We ran PBE+D3(BJ) on WVS₄ in P6̄m2 (+1% uniaxial strain along [1-100]) and found that its mean lateral strain ε_lat is -0.161 %.

We ran AM05 on PbFCl in F4̄3m and found that its cell volume per atom is 23.3 Å3/atom. When PbFCl (P4/nmm) is measured, the volume is 20.40 Å³/atom (diffraction).